- Al₄CuMo (I4/mmm, No. 139): r²SCAN D_calc 4.229 g cm⁻³, average nearest-neighbor distance 2.581 Å, lattice constant a 6.172 Å, c-axis lattice parameter 5.512 Å, mean bond length between the Mo site and its 10 nearest neighbours 2.616 Å
- L12 Pt₃Mn (Pm3̄m, No. 221), +0.8% biaxial strain in the (110) plane: r²SCAN D_calc 17.63 g cm⁻³, average nearest-neighbor distance 2.746 Å, d_min(Pt–first shell) 2.746 Å, longest Pt bond length in the first coordination shell 2.786 Å, out-of-plane strain ε_⊥ for the (110) orientation -0.652 %
- FeBa₂H₆ (Fm3̄m, No. 225): HSE06 D_calc 4.670 g cm⁻³, average nearest-neighbor distance 1.899 Å, lattice constant a 7.823 Å, mean bond length between the Fe site and its 6 nearest neighbours 1.646 Å
- InHOSe (P21/m): r²SCAN D_calc 5.092 g cm⁻³, average nearest-neighbor distance 1.645 Å, lattice constant a 6.059 Å, unit-cell parameter b 3.798 Å, c-axis lattice parameter 6.387 Å, lattice angle β of the conventional cell 110.7 °
- CsRbH4P2 (Pm): r²SCAN D_calc 2.367 g cm⁻³, average nearest-neighbor distance 1.851 Å, lattice constant a 5.815 Å, unit-cell parameter b 4.628 Å, c-axis lattice parameter 7.463 Å, lattice angle β of the conventional cell 96.63 °
- PbBe₃S₃Se (P3m1, No. 156): HSE06 D_calc 4.529 g cm⁻³, average nearest-neighbor distance 2.225 Å, lattice constant a 3.596 Å, c-axis lattice parameter 13.41 Å, mean bond length between the Pb site and its 4 nearest neighbours 2.795 Å
- ordered Ga₀.₄Al₀.₂In₀.₄N (R3m, No. 160): r²SCAN D_calc 6.039 g cm⁻³, average nearest-neighbor distance 1.979 Å, lattice constant a 3.295 Å, c-axis lattice parameter 40.89 Å, mean bond length between the N site and its 4 nearest neighbours 2.030 Å
- cesium nitrate (R32, No. 155): PBEsol D_calc 2.852 g cm⁻³, average nearest-neighbor distance 1.618 Å, lattice constant a 5.917 Å, c-axis lattice parameter 11.23 Å, mean bond length between the Cs site and its 6 nearest neighbours 3.051 Å [experiment: CsNO3 (P31): density 3.66 g/cm³ (298 K)]
- Hg₅Pt (Cmmm, No. 65): PBEsol D_calc 16.58 g cm⁻³, average nearest-neighbor distance 2.982 Å, lattice constant a 4.302 Å, unit-cell parameter b 13.50 Å, c-axis lattice parameter 4.132 Å, mean bond length between the Hg site and its 12 nearest neighbours 3.058 Å
- InZn (Fd-3m): r²SCAN D_calc 7.106 g cm⁻³, average nearest-neighbor distance 3.013 Å, lattice constant a 6.958 Å, mean bond length between the Zn site and its 8 nearest neighbours 3.013 Å
- beryllium bromide (Ibam, No. 72): r2SCAN+D3(BJ) D_calc 3.539 g cm⁻³, average nearest-neighbor distance 2.189 Å, lattice constant a 5.512 Å, unit-cell parameter b 10.40 Å, c-axis lattice parameter 5.526 Å, mean bond length between the Br site and its 2 nearest neighbours 2.189 Å [experiment: density 3460 kg/m³ (293 K), a = 5.569, b = 10.405, c = 5.543 Å (diffraction, on the paper's own axes)]
- Ba4TeSeH4 (Cmmm): r²SCAN D_calc 4.893 g cm⁻³, average nearest-neighbor distance 2.845 Å, lattice constant a 6.094 Å, unit-cell parameter b 13.89 Å, c-axis lattice parameter 6.095 Å, mean bond length at the Te site for 20-fold coordination 3.937 Å
- Ti₂VHfN₄ (Pmmm, No. 47): r²SCAN D_calc 7.993 g cm⁻³, average nearest-neighbor distance 2.106 Å, lattice constant a 3.041 Å, unit-cell parameter b 4.296 Å, c-axis lattice parameter 6.061 Å, mean bond length between the V site and its 6 nearest neighbours 2.125 Å
- NaK₂H₃F₆ (C2/m, No. 12): r²SCAN D_calc 2.028 g cm⁻³, average nearest-neighbor distance 1.484 Å, lattice constant a 6.660 Å, unit-cell parameter b 11.52 Å, c-axis lattice parameter 5.237 Å, lattice angle β of the conventional cell 117.2 °
- TiNbGeSi₃ (C2, No. 5): r²SCAN D_calc 5.601 g cm⁻³, average nearest-neighbor distance 2.558 Å, lattice constant a 4.852 Å, unit-cell parameter b 8.411 Å, c-axis lattice parameter 4.952 Å, lattice angle β of the conventional cell 119.1 °
- Al₂Pt₅La (I4/mmm, No. 139): PBEsol D_calc 14.90 g cm⁻³, average nearest-neighbor distance 2.661 Å, lattice constant a 4.137 Å, c-axis lattice parameter 15.21 Å, mean bond length between the La site and its 12 nearest neighbours 3.009 Å